DFT results

GaPdLa2 [P4/mmm]
functional: HSE06 hybrid DFT
calculated band gap: 0.00 eV

MoNb5N6 [P-62m]
functional: GGA-PBEsol
volume per atom: 10.3 A^3/atom

Zn2Cd2SSe3 [P3m1]
functional: r2SCAN+D3(BJ)
hole eff. mass (directional harmonic avg.): 0.369 m_e

Ga3PAs2 [P3m1], uniaxial [0001] strain of +0.5%
functional: MACE-MPA-0+D3(BJ) (machine-learned potential)
volume per atom: 22.0 A^3/atom

rhombohedral lanthanum gallate [R-3c]
functional: HSE06 hybrid DFT
calculated band gap: 5.47 eV
experimental value: LaGaO3 (Pnma): band gap = 4.4 eV

MoTa4 [R-3m], uniaxial [11-20] strain of +2.25%
functional: SevenNet-l3i5 (machine-learned potential)
softest optical mode frequency at q = 0 (negative if unstable): 91.35 1/cm

TlYSSe [P-6m2], uniaxial [0001] strain of -3.6%
functional: DFT-LDA
energy relative to the unstrained structure: 7.854 meV per atom
stress along the uniaxial loading direction (positive for tension): -2.661 GPa

Al2In2N3Sb [Cm]
functional: SevenNet-l3i5 (machine-learned potential)
volume per atom: 17.8 A^3/atom

ordered ZnS0.5Se0.5 [P-4m2]
functional: r2SCAN meta-GGA
crystal density: 4.762 g cm⁻³
mean NN distance: 2.372 Å
length of lattice vector a: 3.904 Å
c-axis lattice parameter: 5.531 Å
min. NN distance for Zn: 2.352 Å

ordered Si0.625Ge0.375 [P-43m]
functional: TPSS
remark: doubtful: it includes the strain energy of another functional's geometry
ΔH_mix from the Fd-3m end members Ge and Si: 31.52 meV per atom

La7In [Fm-3m], +4.5% uniaxial strain along [110], other dimensions held
functional: r2SCAN meta-GGA
remark: without LO-TO splitting
maximum zone-center phonon frequency (no LO-TO splitting): 87 1/cm

NbTiF6 [Fm-3m]
functional: r2SCAN meta-GGA
remark: doubtful
magnetic moment: 0.38 μB/atom

Pb4PBiO [I4mm]
functional: HSE06 hybrid DFT
softest optical mode frequency at q = 0 (negative if unstable): -90.54 1/cm

AuTa2 [Fmmm], same cell size and shape as Ta2Pd
functional: PET-OMat-S (machine-learned potential)
remark: without LO-TO splitting
maximum zone-center phonon frequency (no LO-TO splitting): 182 1/cm

10H-silicon carbide [P3m1], under 16 GPa
functional: optB86b-vdW
volume per atom: 9.8 A^3/atom
experimental value: SiC (P3m1) at ambient pressure: volume = 10.34 Å³/atom (diffraction)

nitrogen (N) [C2/c]
functional: PET-OMAD-S+D3(BJ) (machine-learned potential)
volume per atom: 23.1 A^3/atom